Computed values

Nb3Au (space group Pm-3n) by r2SCAN meta-GGA → volume per atom 17.7 A^3/atom [expt.: volume 17.66 Å³/atom (diffraction)]
Ni2CuAl (space group Fm-3m) by WC → electronic density of states near the Fermi level (within about 0.2 eV) 0.574 states/eV per atom, average Fermi velocity 4.789 10⁵ m/s, relative energy E_rel (reference: P4/mmm structure) 35.98 meV per atom
Cs2Cu2Cl2IBr (space group Amm2), +4.5% axial strain in the [001] direction by HSE06 hybrid DFT → lattice parameter a 7.489 Å, unit-cell parameter b 4.375 Å, unit cell dimension c 16.46 Å, volumetric mass density 4.130 g cm⁻³, mean nearest-neighbour distance 2.725 Å, smallest first-neighbour distance of cesium 3.485 Å
GeSi2C2Sn (space group I-4m2) by HSE06 hybrid DFT (remark: without LO-TO splitting) → highest phonon wavenumber at q = 0 (without LO–TO splitting) 674 1/cm
ordered Ga0.25Al0.75N (space group P3m1) by PBEsol on HSE06 bands+SOC → orientation-averaged electron mobility at 300 K 902.9 cm2/V·s, μn (⊥ c, T = 300 K) 1013 cm2/V·s, mobility of electrons parallel to the c axis at T = 300 K 682.5 cm2/V·s, electron mobility parallel to the applied stress at 300 K 682.5 cm2/V·s, mean electron mobility transverse to the applied stress at 300 K 1013 cm2/V·s, one-third of the trace of the hole mobility tensor at 300 K 25.24 cm2/V·s [expt.: Ga0.25Al0.75N (alloy, P63mc): electron mobility 21.1 cm²/(V s) (film, 9.5e+18 carriers per cm³, n-type, Si-doped), electron mobility 26 cm²/(V s) (film, doped, 5.6e+18 carriers per cm³, 295 K, Hall mobility, Hall effect), electron mobility 24 cm²/(V s) (film, 7.3e+18 carriers per cm³, n-type, Si-doped)]
Mn2CoSn (space group F-43m), -1% biaxial strain in the (111) plane by GGA-PBEsol (remark: doubtful; without LO-TO splitting) → highest phonon wavenumber at q = 0 (without LO–TO splitting) 255 1/cm
Nb2Se (space group P4/nmm) by DFT-LDA → volume per atom 18.2 A^3/atom [expt.: Nb2Se (C2/m): volume 18.51 Å³/atom (diffraction)]
Mg2H2O3 (space group P-3m1), -1% axial strain in the [11-20] direction by HSE06+D3 → ⟨ε⊥⟩ 0.180 %
CaPbTi2O6 (space group Amm2) by PET-OMAD-S (machine-learned potential) → Hill-averaged shear modulus GH 43.96 GPa, polycrystalline Young's modulus (Hill) 111.9 GPa, Hill-averaged Poisson ratio 0.273, longitudinal wave velocity of the polycrystalline aggregate 4.888 km/s, transverse acoustic velocity vT in polycrystalline form 2.732 km/s, Debye temperature from elastic wave velocities 391.4 K
Na2RuO2Cl4 (space group I4/mmm) by GGA-PBEsol (remark: doubtful) → effective mass of electrons 2.56 m0
Cs2SiP2 (space group Ibam) by r2SCAN meta-GGA → lowest Γ-point phonon frequency excluding acoustic modes (imaginary reported as negative) 37.99 1/cm, average electronic part of the relative permittivity 5.096, directionally averaged long-wavelength refractive index 2.257
K2AlF6 (space group P-3m1) by HSE06 hybrid DFT (remark: doubtful: the run may have ended in a false, metastable or unconverged electronic or spin state) → lowest Γ-point phonon frequency excluding acoustic modes (imaginary reported as negative) -125.8 1/cm
YAu5 (space group F-43m) by GGA-PBEsol → K0 145 GPa
Cs2CN2 (space group C2/m) by r2SCAN0 → calculated VBM–CBM gap 4.65 eV
W3MoS3Se5 (space group P3m1) by HSE06+D3(BJ) → lowest Γ-point phonon frequency excluding acoustic modes (imaginary reported as negative) 22.95 1/cm
NaICl2 (space group P63/mmc) by GGA-PBEsol → calculated smallest direct gap 1.312 eV
ottemannite (tin sesquisulfide) (space group Pnma) by HSE06 hybrid DFT → calculated VBM–CBM gap 1.61 eV [expt.: band gap 1.15 eV (powder, optical measurement)]
Na3La2AcTe6 (space group C2/m) by r2SCAN meta-GGA → hole effective mass mh* harmonically averaged over directions 0.921 m0, largest normal-mode wavenumber at the simulation cell's Brillouin-zone center 151.1 1/cm, excess enthalpy over a mechanical mixture of R-3m NaAcTe2 and R-3m NaLaTe2 1.817 meV per atom
Sn2Pb3SeTe4 (space group R3m) by rVV10 (remark: doubtful) → hole effective mass mh* harmonically averaged over directions 0.097 m0
BaMgC2N4 (space group P2/m) by GGA-PBEsol → volume per atom 14.7 A^3/atom
NaHCl2 (space group Pnnm) by AM05 → volume per atom 22.0 A^3/atom
PbSn5Se6 (space group C2/m) by MACE-MPA-0 (machine-learned potential) → lowest Γ-point phonon frequency excluding acoustic modes (imaginary reported as negative) 20.16 1/cm
BeCu2SnTe4 (space group I-42m) by mTASK → electronic density of states near the Fermi level (within about 0.2 eV) 0.043 states/eV per atom
ZnScAlSe3Te (space group P1) by evGW@r2SCAN → calculated VBM–CBM gap 3.13 eV